trigonal Fe7Al2 (P-3m1) was studied in r2SCAN-L, where its atomic volume equals 11.8 Å³ per atom.
rhombohedral AuIrS2 (R-3m) (+1% uniaxial strain along [0001]) was studied in PET-OMAD-S+D3(BJ) (machine-learned potential), where its atomic volume equals 18.2 Å³ per atom.
hexagonal Li2CuAs (P6_3/mmc) was studied in vdW-DF3-opt1, where its atomic volume equals 14.6 Å³ per atom.
Within DFT (PBEsol), tetragonal ordered Mg0.5Cd0.5Te (P4/mmm) is found to have an atomic volume of 26.4 Å³ per atom.
rhombohedral Ti2Nb2Ru (R-3m) was studied in DFT (PBEsol), where its atomic volume equals 16.0 Å³ per atom.
Within PET-MAD-S 1.6 (machine-learned potential), CaCuO2 (P4/mmm) (+0.75% uniaxial strain along [110]) is found to have an atomic volume of 11.7 Å³ per atom.
Within DFT (r2SCAN), tetragonal La2NiGaC (P4/mmm) is found to have an atomic volume of 21.4 Å³ per atom.
Within hybrid DFT (HSE06), Li2InAlSe2S2 (C2) is found to have an atomic volume of 22.6 Å³ per atom.
Within DFT (r2SCAN), monoclinic CoAgTe4 (P2/m) (at 1.5 GPa) is found to have an atomic volume of 24.9 Å³ per atom.
Within r2SCAN+D3(BJ)-ATM, Ti2In2N (R-3m) is found to have an atomic volume of 16.3 Å³ per atom.
Within hybrid DFT (HSE06), hexagonal Zr2HfN (P6_3/mmc) is found to have an atomic volume of 17.8 Å³ per atom.
Within vdW-DF2, cubic HfIrGa (F-43m) is found to have an atomic volume of 21.1 Å³ per atom.
Within DFT (PBEsol), monoclinic Au5Sn (C2/m) is found to have an atomic volume of 17.9 Å³ per atom. In experiments on Au5Sn (R32), the volume is 17.88 Å³/atom (diffraction).
Within DFT (LDA), tetragonal Pd3CuZn2 (P4/mmm) is found to have an atomic volume of 13.0 Å³ per atom.
orthorhombic WCr5 (Cmmm) was studied in DFT (PBEsol) (remark: doubtful: it relaxed to a cell whose proportions differ from the given one's by over 8%), where its atomic volume equals 12.0 Å³ per atom.
Mg2Cd2STe3 (Cm) (at 1 GPa) was studied in HSEsol, where its atomic volume equals 30.0 Å³ per atom.
Within r2SCAN+rVV10, rhombohedral Mn3Te4 (R-3m) is found to have an atomic volume of 25.8 Å³ per atom.
Within PET-OMat-S (machine-learned potential), trigonal SrMgAg2Zn2 (P-3m1) is found to have an atomic volume of 22.3 Å³ per atom.
tetragonal Pb3Sn2SeTe4 (I4mm) was studied in DFT (r2SCAN), where its atomic volume equals 33.2 Å³ per atom.
Within DFT (r2SCAN), trigonal TaNb3TiN5 (P3m1) is found to have an atomic volume of 10.6 Å³ per atom.
In2Al2PAs3 (P-4m2) (+1% biaxial strain in the (110) plane) was studied in PBEsol+D4, where its atomic volume equals 24.5 Å³ per atom.
tetragonal rhodium (I4/mmm) was studied in DFT (r2SCAN), where its atomic volume equals 14.1 Å³ per atom. As measured, Rh (Fm-3m) has a volume of 13.75 Å³/atom (diffraction).
Within r2SCAN+SOC, tetragonal ScNb2Si2 (P4/mbm) is found to have an atomic volume of 16.4 Å³ per atom.
Within DFT (PBEsol), trigonal ordered In0.25Ga0.75P0.75Sb0.25 (P3m1) (at 1 GPa) is found to have an atomic volume of 23.1 Å³ per atom.